Computed values

Q: What does HSE06 give for orthorhombic sodium magnesium hydride (space group Pnma)?
A: The calculated bandgap energy is 4.5 eV.

Task: estimate the PBEsol result for cubic Al3GaAu2 (space group Pn-3m).
Answer: ΔH_f -0.4 eV atom⁻¹

Task: estimate the isotropic Eliashberg theory in PBEsol result for Cd6In5 (space group P4/mmm).
Answer: T_c (isotropic Migdal–Eliashberg) 2.1 K

Task: estimate the r2SCAN+rVV10 result for 2H-molybdenum diselenide.
Answer: mass density 6.81 g cm⁻³, decomposition energy (negative if stable) -241 meV/atom and atomization energy per atom 4.56 eV atom⁻¹
In experiments on it, the density is 6.9806 g/cm³ (hexagonal, single crystal) and the cohesive energy is 4.55 eV per atom (heats of formation).

Task: estimate the PBEsol result for RbLi6Te (space group P4/mmm).
Answer: min. optical phonon freq. (Γ point) 41 1/cm, highest zone-centre vibrational wavenumber excluding the longitudinal-optical (LO) shift 306 1/cm and frequency of Rb vibrating in phase with its periodic images 55 1/cm

Q: What does r2SCAN give for tetragonal TlLiO2 (space group I41/amd)?
A: The mass density is 8.46 g cm⁻³, the decomposition energy (negative if stable) is 33 meV/atom and the atomization energy per atom is 3.57 eV atom⁻¹.

Q: What does r2SCAN give for Na2TlBi (space group Fm-3m)?
A: The mass density is 6.82 g cm⁻³, the decomposition energy (negative if stable) is -25 meV/atom and the atomization energy per atom is 2.01 eV atom⁻¹.

Task: estimate the r2SCAN+rVV10 result for KLiBe2F6 (space group P42/nnm).
Answer: ΔH_f -3.3 eV atom⁻¹

Q: What does r2SCAN give for AgF (space group Pm-3m)?
A: The cell volume per atom is 13 A^3/atom.
When AgF (Fm-3m) is measured, the volume is 14.89 Å³/atom (diffraction).

Q: What does r2SCAN+rVV10 give for trigonal Mo2Se3S (space group P3m1)?
A: The ΔH_f is -0.8 eV atom⁻¹.

Task: estimate the r2SCAN result for trigonal GaLiF3 (space group P-31m).
Answer: mass density 3.35 g cm⁻³, decomposition energy (negative if stable) 21 meV/atom and atomization energy per atom 4.23 eV atom⁻¹

Q: What does r2SCAN+rVV10 with independent particles and HSE06's gap give for rhombohedral YKTe2 (space group R-3m)?
A: The high-frequency dielectric constant ε_∞ in the independent-particle approximation is 6.02, the spread of the absorption onset energy E_onset between polarisations is 0.07 eV, the theoretical maximum solar cell efficiency for a film 500 nm thick is 2.5 % and the α(589 nm) is 0.00 per μm.

Task: estimate the r2SCAN+rVV10 result for LiAg3Te4 (space group Pnma).
Answer: mass density 6.76 g cm⁻³, decomposition energy (negative if stable) 24 meV/atom and atomization energy per atom 2.89 eV atom⁻¹

Task: estimate the r2SCAN result for orthorhombic Pd3Th2Ge4 (space group Cmcm).
Answer: mass density 10.11 g cm⁻³, decomposition energy (negative if stable) 7 meV/atom, atomization energy per atom 5.22 eV atom⁻¹ and density of states at the Fermi energy 0.38 per eV per atom

Task: estimate the r2SCAN result for cubic sodium telluride (space group Fm-3m).
Answer: ΔH_f -1.1 eV atom⁻¹
Experiment gives Na2Te (Fm-3m) a formation enthalpy of -349.4 kJ/mol (298 K).

Q: What does a learned potential, Reuss's bound at 300 K, on a structure that the potential relaxed and DFT didn't give for hexagonal BiBaK3Te (space group P-6m2)?
A: The K_R (300 K, MLIP) is 13 GPa.

Q: What does r2SCAN give for CsLiS (space group P4/nmm)?
A: The cell volume per atom is 26 A^3/atom.

Q: What does r2SCAN+rVV10 give for orthorhombic ZnSiSbAs (space group I212121)?
A: The magnetic moment per atom is 0.0 μ_B/atom.

Task: estimate the HSE06 result for rhombohedral PTO (space group R3m).
Answer: calculated bandgap energy 3.5 eV

Q: What does r2SCAN give for orthorhombic NiCa2Se (space group Cmcm)?
A: The magnetic moment per atom is 0.0 μ_B/atom.

Q: What does HSE06 give for orthorhombic lithium magnesium nitride?
A: The calculated bandgap energy is 3.5 eV.
Experiment gives LiMgN (alloy, Fm-3m) a band gap of 3.3 eV.

Q: What does r2SCAN give for rhombohedral TlCN (space group R3m) (remark: without LO-TO splitting)?
A: The highest Γ-point phonon frequency is 2106 1/cm.

Task: estimate the PET-OMAD, Reuss's bound at 300 K (on a structure that the potential relaxed and DFT didn't) result for rhombohedral Hf3BN (space group R-3m).
Answer: K_R (300 K, MLIP) 159 GPa

Task: estimate the PET-OMAD, quasi-harmonic to first order (on a structure that the potential relaxed and DFT didn't) result for hexagonal AgCaAs (space group P-62m).
Answer: mean linear thermal expansivity at room temperature calculated with a machine-learned force field (MLFF) 18.6 10⁻⁶/K, average Grüneisen parameter at room temperature from a machine-learning potential 1.89, linear thermal expansion coefficient along the a axis at room temperature from a machine-learning potential 18.9 10⁻⁶/K, b-axis CTE at room temperature (ML potential) 18.9 10⁻⁶/K and MLIP-predicted c-axis CTE at room temperature 18.1 10⁻⁶/K